DFT results

Crystal & Symmetry & Case & experiment & Theory & Remark & Result \\
\hline
ZnTl2SiP4 & I-42m & - & - & WC & - & B0 66 GPa \\
In₄NAs₃ & Amm2 & -0.75% equibiaxial strain in (001) & - & MACE-MPA-0 (machine-learned potential) & - & atomic volume 25.4 Å³/atom \\
hcp Hf & - & +1% equibiaxial strain in (101̄0) & - & HSEsol & without LO-TO splitting & top zone-centre optical mode 96 cm-1 \\
ZrZn₂O₄ & Imma & - & - & HSE12s+SOC & - & computed minimum direct energy gap 4.736 eV \\
CuAu-ordered AlGaN2 & P-4m2 & - & - & DFT-r2SCAN & - & transverse elastic wave velocity in the polycrystal 4.971 km/s; θD from the mean sound velocity 741.4 K \\
ε-Ni₃N & - & +1.2% equibiaxial strain in (101̄0) & - & BLYP & - & electronic density of states near the Fermi level (within about 0.2 eV) 0.602 states/eV per atom \\
B1 GaN & - & -3% equibiaxial strain in (111) & - & MS2 & - & energy difference ΔE with respect to the unstrained lattice 36.21 meV/atom; average in-plane normal stress (+ tensile, − compressive) -20.94 GPa \\
WBi₆O₁₂ & R3̄ & - & - & DFT-r2SCAN & doubtful: two programs disagree under PBEsol & static dielectric constant κ 51.1 \\
orthorhombic tridymite (SiO₂) & C222₁ & uniaxially strained by -0.8% along [100] & - & non-SCC DFTB (tight binding) & - & energy difference ΔE with respect to the unstrained lattice 0.129 meV/atom; uniaxial tensile stress (negative in compression) -0.370 GPa \\
BaGa2Te4 & Cccm & - & - & DFT-HSE06 & - & computed minimum direct energy gap 1.433 eV \\
CdSe & P3₁21 & - & CdSe (P63mc): band gap = 1.74 eV (300 K) & DFT-HSE06 & doubtful & computed bandgap energy 0.81 eV \\
TiZr₂GeO₈ & Pmmm & - & - & DFT-PBEsol & doubtful & average electronic part of the relative permittivity 5.831; static refractive index n(0) averaged over directions 2.415 \\
Mg2Cd3HgS6 & P3m1 & - & - & DFT (LDA) & - & electron effective mass 0.11 m_e \\
B2 HfCo & - & - & formation enthalpy = -85.6 kJ/mol (298 K, direct synthesis calorimetry) & DFT-r2SCAN & not the ground state & ΔEf -0.43 eV per atom \\
Ni₂LiAsP & Cmcm & - & - & PET-OMat-S (machine-learned potential) & - & transverse elastic wave velocity in the polycrystal 2.183 km/s; θD from the mean sound velocity 302.5 K \\
LiAlSe2 & I-42d & - & LiAlSe2 (Pna21): band gap = 3.6 eV (powder, optical band gap) & CAM-B3LYP+SOC & - & computed minimum direct energy gap 6.700 eV \\
TeOF2 & Pca21 & - & - & DD-RSH-CAM & - & computed minimum direct energy gap 6.408 eV \\
SrSbAsO6 & P312 & - & - & DFT-r2SCAN & - & atomic volume 13.5 Å³/atom \\
ZnIr₂Sr & R3̄m & - & - & SevenNet-l3i5 (machine-learned potential) & - & elastic constant C44 2.50 GPa; νH 0.342 \\
Ga₆AuLa & P4/mmm & +1% equibiaxial strain in (100) & - & DFT-HSE06 & - & lowest q = 0 optical phonon frequency ν_opt (minus sign if imaginary) 45.55 cm-1 \\
hexagonal Pd2Ge & P-62m & +3% biaxial strain in the (0001) plane, other dimensions held & - & DFT-r2SCAN & without LO-TO splitting & top zone-centre optical mode 196 cm-1 \\
2H-SnS₂ & P3̄m1 & - & highest zone-centre phonon = 339 cm⁻¹ (single crystal, room-temperature far-infrared reflectivity) & r2SCAN+D3(BJ) & without LO-TO splitting & top zone-centre optical mode 345 cm-1 \\
TaAlBa₂O₆ & Fm3̄m & - & - & DFT-PBEsol & without LO-TO splitting & top zone-centre optical mode 780 cm-1 \\
Ni₂LaP₂ & I4/mmm & pressure: 5 GPa & Ni2LaP2 (I4/mmm) at ambient pressure: resistivity = 152 μΩ cm (polycrystal, 300 K, four-probe ac) & DFT-r2SCAN & - & ρ(300 K) 24.3 μΩ-cm \\
CaSe2 & C2/c & - & - & vdW-DF3-opt2 & - & atomic volume 25.2 Å³/atom \\
ordered Nb₀.₅Ta₀.₅C & P4mm & - & - & DFT-PBEsol & - & B0 332 GPa \\
Ga₂MnV & F4̄3m & with the lattice vectors of VMnAl₂ & - & DFT-PBEsol & without LO-TO splitting & top zone-centre optical mode 263 cm-1 \\
Al₆AgIrTi & P4mm & - & - & PET-OMat-S (machine-learned potential) & - & atomic volume 18.7 Å³/atom \\
YLiTe₂ & P3̄m1 & - & - & DFT-PBEsol & without LO-TO splitting & top zone-centre optical mode 297 cm-1 \\
Pt₅PdHf₂ & I4/mmm & - & - & rSCAN & - & electronic density of states near the Fermi level (within about 0.4 eV) 0.139 states/eV per atom \\
Ca2LaNbO6 & C2/m & - & - & SevenNet-l3i5+D3(BJ) (machine-learned potential) & - & θD from the mean sound velocity 442.4 K \\
ordered Cd₀.₇₅Hg₀.₂₅SbAs & R3m & +4.5% equibiaxial strain in (0001) & - & DFT-PBEsol & - & atomic volume 25.7 Å³/atom \\